DFT results

compound & space group & case & functional & remark & atomic volume [Å³ per atom] & expt. \\
\hline
ZrMoSe4 & P-6m2 & +1% biaxial strain in the (0001) plane & DFT (LDA) & - & 22.0 & - \\
wurtzite GaP & - & -0.75% biaxial strain in the (0001) plane & GFN1-xTB (tight binding) & - & 22.3 & unstrained GaP (F-43m): volume = 20.24 Å³/atom (diffraction) \\
Fe2In2CSe & P4mm & +0.8% biaxial strain in the (001) plane & PET-OMat-S (machine-learned potential) & - & 18.5 & - \\
MnAgK2F6 & Fm-3m & - & MACE-MPA-0 (machine-learned potential) & - & 16.5 & - \\
C16 NiZr2 & I4/mcm & -4.5% uniaxial strain along [100] & PET-MAD-S 1.6 (machine-learned potential) & - & 18.4 & unstrained NiZr2 (I4/mcm): volume = 18.47 Å³/atom (diffraction) \\
Hf2GeTiO8 & P-4m2 & - & DFT-PBE & - & 10.8 & - \\
TiSiO4 & C2 & +1% biaxial strain in the (001) plane & PET-OMat-S (machine-learned potential) & - & 21.1 & - \\
GaInTe2 & I4/mcm & +1.6% uniaxial strain along [001] & DFT-PBE & - & 31.2 & - \\
Ga5P2As3 & Cm & +4.5% uniaxial strain along [100] & DFT-PBEsol & - & 22.2 & - \\
Cd2SeTe & P3m1 & - & PET-OMat-S (machine-learned potential) & - & 33.1 & - \\
Nb2MgO6 & P-421m & +2.25% uniaxial strain along [110] & MACE-MPA-0 (machine-learned potential) & - & 12.3 & unstrained Nb2MgO6 (Pbcn): volume = 11.31 Å³/atom (diffraction) \\
AlInSb2 & P3m1 & +1% biaxial strain in the (0001) plane & DFT-PBEsol & - & 32.3 & - \\
α-Si3N4 & - & - & PET-MAD-S 1.6+D3(BJ) (machine-learned potential) & - & 10.3 & volume = 10.49 Å³/atom (diffraction) \\
Ni2CrMo & P4/mmm & -2.4% biaxial strain in the (001) plane & DFT-PBE & doubtful & 11.9 & - \\
Au3Rb5 & P3m1 & - & DFT-PBE & doubtful & 57.7 & - \\
SnSi4C5 & R3m & +1.5% uniaxial strain along [11-20] & DFT-PBEsol & - & 11.5 & - \\